When monoclinic Y<sub>2</sub>HfTiO<sub>7</sub> (Cm) (-2% (010) biaxial strain) is calculated with SevenNet-l3i5+D3(BJ) (machine-learned potential), the volume per atom is 15.4 Å³/atom.
We ran rev-vdW-DF2 on tetragonal GeSn<sub>2</sub>ZnO<sub>4</sub> (P4mm) and found that its volume per atom is 16.8 Å³/atom.
We ran DFT-PBEsol on L12 TiPd3 (Pm-3m) and found that its volume per atom is 14.5 Å³/atom. As measured, TiPd3 (Pm-3m) has a volume of 13.94 Å³/atom (diffraction).
When η-Cu<sub>2</sub>In (P6<sub>3</sub>/mmc) (at a pressure of 5 GPa) is calculated with PET-OMat-S (machine-learned potential), the volume per atom is 14.7 Å³/atom.
When 27R-SiC (R3m) (+1.2% biaxial strain in the (0001) plane) is calculated with EDIP (force field), the volume per atom is 10.6 Å³/atom. Measurements on unstrained SiC (27-layer polytype, R3m) find a volume of 10.34 Å³/atom (diffraction).
When rhombohedral bismuth triselenide (R-3m) is calculated with PBEsol+D3(BJ), the volume per atom is 26.6 Å³/atom. Measurements on it find a volume of 28.38 Å³/atom (diffraction).
When tetragonal Ca (calcium metal) (I4/mmm) is calculated with MEAM (force field) (remark: doubtful), the volume per atom is 43.0 Å³/atom. In experiments on Ca (Fm-3m), the volume is 43.63 Å³/atom (299 K, diffraction).
When trigonal Sn<sub>7</sub>Si<sub>5</sub> (P3m1) (-1% (0001) biaxial strain) is calculated with GFN1-xTB (tight binding), the volume per atom is 28.3 Å³/atom.